Simulation summary

As measured, Ga2O3 (C2/m) has a formation enthalpy of -1089.1 kJ/mol, or -2.2576 eV/atom (β, monoclinic). With r²SCAN, we obtain for β-Ga2O3 (No. 12) a ΔEf of -2.09 eV per atom. Calculations on RbFeOBr2 (Pbcm) with r2SCAN+rVV10 yield a calculated min. direct gap of 2.26 eV. Calculations on the cesium potassium selenide CsKSe (No. 166) with PBE yield a mean atomic volume of 45.1 Å^3/atom. With PBE, we obtain for the thulium palladium antimonide TmPd2Sb (No. 225) a volumetric mass density of 10.79 g/cc, an energy above the lowest-energy combination of other phases of 43 meV atom⁻¹ and a density of states at the Fermi level of 0.30 per eV per atom. Calculations on intermetallic Pt3Bi (No. 221) with r²SCAN yield a net magnetic moment μ of 0.00 μ_B/atom. Calculations on K4VSb3O12 (No. 166) with HSE06 yield a calculated electronic band gap of 3.13 eV. Calculations on intermetallic HfPdGa (No. 187) with PBE yield a net magnetic moment μ of 0.00 μ_B/atom. Experiment gives CuO (C2/c) a volume of 10.13 Å³/atom (diffraction). Calculations on the copper oxide CuO (No. 180) with PBE yield a mean atomic volume of 10.2 Å^3/atom.